Computed values

Fe3Ni5Pt8 (Amm2) by rev-vdW-DF2 => calculated band gap 0.00 eV
TiW (Cmmm), -2% biaxial strain in the (001) plane by WC => calculated band gap 0.00 eV
rhombohedral Ga₂BiLaO₆ (R3, no. 146) by BLYP => calculated band gap 2.38 eV
GaInS₂, nanosheet, on the lattice of InGaSe2 by GGA-PBE => calculated band gap 1.07 eV
hexagonal PBr₃ (P6₃, no. 173), +1% biaxial strain in the (0001) plane, other dimensions held by GLLB-SC => calculated band gap 4.92 eV
rhombohedral Ga₃In₂N₅ (R3m, no. 160) by HSE06+D4 => calculated band gap 1.25 eV; vs measured: Ga3In2N5 (alloy, P63mc): band gap 2.05 eV (film, optical transmission)
ZnS (P3m1), +2.4% uniaxial strain along [1-100] by HSE06@PBE => calculated band gap 3.21 eV; vs measured: unstrained ZnS (β (cubic)): band gap 3.6 eV (direct)
CdTe by GGA-PBEsol => calculated band gap 0.48 eV; vs measured: band gap 1.56 eV (bulk)
rhombohedral C₃Si (R3m, no. 160) by HSE06@PBE => calculated band gap 2.44 eV
2H-CuAlO2 (P63/mmc), +2% biaxial strain in the (0001) plane by HSE => calculated band gap 3.48 eV
beta-Ge₃N₄ (P6₃/m, no. 176) by GGA-PBEsol => calculated band gap 2.35 eV
orthorhombic Al₃InP₂As₂ (Pmm2, no. 25), on the lattice of GaAl3P2As2 by HSE06@PBE => calculated band gap 1.73 eV